Formula	Symmetry	Functional	Result	lab value
CoPO4	I-4	r²SCAN	formation energy per atom -1.84 eV atom⁻¹	-
Cd4F6O	P-43m	r²SCAN	atomic volume 14.8 Å3/atom	Cd4F6O (P42/nmc): volume = 13.82 Å³/atom (293 K, diffraction)
K4Au7Ge2	R-3m	PBE	ρ_calc 7.81 g/cm^3; E_compound − E_competing phases -49 meV atom⁻¹; atomization energy per atom 2.84 eV atom⁻¹; total DOS at the Fermi energy 0.275 per eV per atom	-
F2LiRb	C2/c	PBE	ρ_calc 3.26 g/cm^3; E_compound − E_competing phases 1 meV atom⁻¹; atomization energy per atom 3.98 eV atom⁻¹	-
BaF6Fe	C2/m	r²SCAN+U	energy cost of F2 loss 0.75 eV per molecule; mass loss as F2 in the first decomposition step 6.2 %	-
F6FeMn2	P-1	r²SCAN+U	largest site-resolved magnetic moment 4.24 Bohr magnetons; magnetization 0.61 T; lowest energy among non-FM spin configurations, referenced to FM -17 meV per magnetic atom	-
Cs2MgGe4	Fddd	r²SCAN	magnetization M 0.00 μB per atom	-
Al2Po4Ra	Cccm	r²SCAN+rVV10	atomic volume 39.2 Å3/atom	-
B2GeNiO6	R-3	r²SCAN+U, quasi-harmonic to first order	average linear thermal expansion coefficient at 300 K (r2SCAN+U) 6.2 ppm/K; average linear CTE (300–1000 K, r2SCAN+U) 7.9 ppm/K; r2SCAN+U Grüneisen parameter γ at 300 K 1.16; coefficient of linear thermal expansion (CLTE) in the a direction at 300 K calculated with r²SCAN+U 3.8 ppm/K; b-axis thermal expansion coefficient at 300 K (r2SCAN+U) 3.8 ppm/K; axial thermal expansivity d(ln c)/dT at 300 K from r2SCAN+U 11.1 ppm/K	-
TlSnI3	Cmcm	r²SCAN+rVV10	atomic volume 39.4 Å3/atom	-
BKO4Si	R-3m	r²SCAN+rVV10	modulus of elasticity in shear 60.2 GPa; Young's modulus of elasticity 151 GPa	-
Mn4Pd9O26	P2/m	r²SCAN+U	ρ_calc 5.89 g/cm^3; E_compound − E_competing phases 45 meV atom⁻¹	-
Cu4Mn3O12Th	Im-3	r²SCAN	ρ_calc 7.01 g/cm^3; atomization energy per atom 4.93 eV atom⁻¹; total DOS at the Fermi energy 0.345 per eV per atom	-
Li5Sn	F-43m	a learned potential, on a structure that the potential relaxed and DFT didn't	equilibrium volume V0 from ML force field relaxation only (no DFT relaxation) 17.12 Å3/atom; E_f (MLIP energy and geometry, not DFT-relaxed) -0.209 eV atom⁻¹; machine-learned force field energy above the hull of competing phases (MLFF-optimised geometry, not optimised by DFT) 133 meV atom⁻¹	-
BaCl3Cs	Pnma	PBE	magnetization M 0.00 μB per atom	-
MnNTi3	Pm-3m	r²SCAN	atomic volume 13.9 Å3/atom	-
CoCr4CuS8	F-43m	r²SCAN linear response	magnon bandwidth from linear-response theory 108 meV; linear-response Curie–Weiss temperature ΘCW -42 K; MFA Curie temperature from linear-response Jij 436 K	-
Ga2SnSe3	P3m1	r²SCAN+rVV10	formation energy per atom -0.57 eV atom⁻¹	-
LaO4Ta	Pmma	HSE06	atomic volume 13.4 Å3/atom	LaO4Ta (Cmc21): volume = 13.63 Å³/atom (diffraction)
I2O5	Cc	r²SCAN+D4	theoretical energy band gap 2.93 eV	-
WNiP2	P63/mmc	r²SCAN	atomic volume 13.4 Å3/atom	-
BaRh2B2C	I4/mmm	r²SCAN	magnetization M 0.00 μB per atom	-
IMnO6Tl	P312	r²SCAN	atomic volume 15.4 Å3/atom	-
BOsW2	P2_12_12_1	PBE	magnetization M 0.00 μB per atom	-